| formula | space group | case | theory | remark | volume [Å³ per atom] | experiment |
|---|---|---|---|---|---|---|
| SnAg₂Cl₆ | R3̄, rhombohedral | - | rev-vdW-DF2 | - | 24 | - |
| Ca2MnS3 | C2/m | - | PET-OMat-S (machine-learned potential) | - | 21 | - |
| Ti₂HfN | Cmc2₁, orthorhombic | - | PBEsol | - | 15 | - |
| AgSbS₁₆F₆ | C2/c, monoclinic | P = 2 GPa | r2SCAN+D3(BJ) | - | 19 | AgSbS16F6 (C2/c) at ambient pressure: volume = 21.92 Å³/atom (diffraction) |
| C₆H₄F₈N₂O₆ | P1̄, triclinic | P = 1 GPa | r2SCAN+D3(BJ) | - | 10 | C6H4F8N2O6 (P-1) at ambient pressure: volume = 11.69 Å³/atom (293 K, diffraction) |
| Ti₂Br₅F | Amm2, orthorhombic | - | LDA | doubtful: this method may have relaxed the cell to another structure than the given one | 25 | - |
| Ti2Ru2In | P4/mbm | - | r2SCAN | - | 16 | - |
| PoBiBr | P3m1 | - | r2SCAN+D3(BJ) | - | 36 | - |
| FeRbO₆I | P312, trigonal | P = 10 GPa | PBEsol | - | 14 | - |
| NaHg2GaSe3S | Cm | - | PET-OMat-S (machine-learned potential) | - | 28 | - |
| AgRh₇ | Fm3̄m, cubic | - | PET-MAD-S 1.6 (machine-learned potential) | - | 14 | - |
| TiV2W | Immm | -3% biaxial strain in the (100) plane | HSE12s | - | 14 | - |
| AlAuO₂ | R3m, rhombohedral | - | vdW-DF2 | - | 14 | - |
| C32H34N2O2S2 | P-1 | at 3 GPa | r2SCAN+D3(BJ) | - | 8 | C32H34N2O2S2 (P-1) at ambient pressure: volume = 9.44 Å³/atom (173 K, diffraction) |
| Al₂Ga₃N₄P | R3m, rhombohedral | uniaxial strain ∥ [0001]: -1.2% | PET-OMAD-S (machine-learned potential) | - | 12 | - |
| In₅N₂P₃ | Imm2, orthorhombic | - | PBEsol | - | 21 | - |